When alpha-Fe is calculated with DFT-PBEsol, the elastic constant C12 is 177.5 GPa, the elastic constant C44 is 131.6 GPa and the largest on-site spin moment is 2.135 μ_B. In experiments on it, the C12 is 141 GPa (α, bcc, single crystal, 298 K), the C44 is 117 GPa (298 K, ambient conditions) and the ordered moment is 2.18 μB (for Fe, net of 3d and 4s parts, neutron diffraction).
We ran DFT-PBE on Co (space group Fm-3m) and found that its elastic constant C12 is 164.6 GPa, its elastic constant C44 is 145.8 GPa, its largest on-site spin moment is 1.773 μ_B, its Poisson's ratio from the Hill-averaged bulk and shear moduli is 0.284, its polycrystalline longitudinal sound velocity is 6.202 km/s and its transverse elastic wave velocity in the polycrystal is 3.405 km/s. Measurements on it find a C12 of 160 GPa (298 K), a C44 of 92 GPa (298 K) and a Poisson's ratio of 0.337 (β (fcc), 298 K). Measurements on Co (P63/mmc) find a transverse speed of sound of 3.049 km/s (298 K). Measurements on Co (cubic close-packed (fcc), nanocrystalline, Fm-3m) find an ordered moment of 1.8 μB (film, 21.6 nm, for Co, 300 K, SQUID magnetometry). Measurements on Co (hcp, P63/mmc) find a longitudinal speed of sound of 5798 m/s (polycrystal).